1. orthorhombic Co3NiV2Si6 (#42): AM05 formation energy per atom -0.6 eV per atom
2. YAP (YAlO3), under uniaxial strain of +1.2% in the [100] direction: rMS-RPBEl cell volume per atom 10 A^3/atom; vs experiment: unstrained YAlO3 (P63/mmc): volume 12.34 Å³/atom (diffraction)
3. tetragonal Cd2SSe (#122): B3LYP+SOC calculated E_g 1.8 eV
4. tetragonal Ga2NP (#115): PBEsol a-axis lattice constant 3.546 angstrom, cell length c 9.720 angstrom, crystallographic density D_x 5.011 g/cm³, average distance from each atom to its closest neighbor 2.122 angstrom